Calculated properties

aluminium nitride, +1% uniaxial strain parallel to [11-20] by MEAM (force field) → average volume per atom 10.5 A^3/atom; vs measured: unstrained AlN (P63mc): volume 10.43 Å³/atom (diffraction)
half-Heusler YNiBi by PET-OMAD-S (machine-learned potential) → average volume per atom 21.8 A^3/atom